Simulation summary

Compound; Space group; experimental value; Functional; Average volume per atom [Å³/atom]
VFe4; No. 87; -; DFT (r2SCAN); 12.0
Cu2ICl3; No. 6; -; r2SCAN+rVV10; 24.1
AgGa6; No. 123; -; DFT (r2SCAN); 18.2
FeZr3F15; No. 167; -; r2SCAN+U; 12.0
ZnGe12Si16P3; No. 1; -; DFT (r2SCAN); 20.9
Rb2CrI6; No. 225; -; r2SCAN+U+rVV10; 38.6
CaFe3Ge2; P63/mmc; -; DFT (r2SCAN); 16.5
CuTe; P-3m1; CuTe (Pmmn): volume 22.45 Å³/atom (diffraction); r2SCAN+rVV10; 23.5
CsAgAl2Cl8; P-3; -; r2SCAN+rVV10; 26.9
Ag2Hf(BO3)2; No. 12; -; DFT (r2SCAN); 11.7
SrAu6Ga; R-3m; -; DFT (r2SCAN); 21.9
Rb3Sr2UTe6; C2/m; -; r2SCAN+rVV10; 39.9
K4Ba3PaO8; No. 12; -; DFT (r2SCAN); 19.8
LaPd2Si; No. 63; -; DFT (r2SCAN); 19.5
Yb7Co4InGe12; No. 83; volume 18.33 Å³/atom (293 K, diffraction); DFT (r2SCAN); 18.5
C2H3CuN4; No. 14; volume 10.10 Å³/atom (293 K, diffraction); r2SCAN+rVV10; 9.2
Mg5Al; No. 1; -; DFT (r2SCAN); 21.3
HgGaSCl; P3m1; -; r2SCAN+rVV10; 25.5
Zr5In3Ga; No. 193; -; DFT (r2SCAN); 21.8
VMnRuPt; Pmmm; -; DFT (r2SCAN); 14.0
ScCoAl4; No. 51; -; DFT (r2SCAN); 15.8
NaCl-type holmium nitride; -; volume 14.44 Å³/atom (diffraction); DFT (r2SCAN); 14.3
LaNi4CuGa2; No. 166; -; DFT (r2SCAN); 14.7
Sr2Cu4AsP3; No. 115; -; DFT (r2SCAN); 17.2